Calculated properties

As measured, FeO (R-3m) has a volume of 10.04 Å³/atom (12 K, diffraction). With r²SCAN+U, we obtain for FeO [C2/c, monoclinic] a cell volume per atom of 10.3 A^3/atom.

With hybrid DFT (HSE06), we obtain for Tl3AsO3 [P63, hexagonal] a cell volume per atom of 25.9 A^3/atom.

In the lab, BaClF (P4/nmm) shows a volume of 23.56 Å³/atom (diffraction). Calculations on matlockite-type BaClF [P4/nmm] with r²SCAN0 yield a cell volume per atom of 23.2 A^3/atom.

In experiments on Li2GeO3 (Cmc21), the volume is 10.66 Å³/atom (diffraction). Calculations on Li2GeO3 [Cmc21, orthorhombic] with DFT (LDA) yield a cell volume per atom of 10.1 A^3/atom.

With DFT (r2SCAN), we obtain for AuCuCs2F8 [Immm, orthorhombic] a cell volume per atom of 17.9 A^3/atom.

With DFT-PBE, we obtain for Os2Ta2Ti [I4/mmm, tetragonal] a cell volume per atom of 16.1 A^3/atom.

Calculations on AlBa2LiO4 [I-4, tetragonal] with r²SCAN+U yield a cell volume per atom of 15.1 A^3/atom.

With DFT-PBE, we obtain for CrLiSe2 [R-3m, rhombohedral] a cell volume per atom of 18.6 A^3/atom.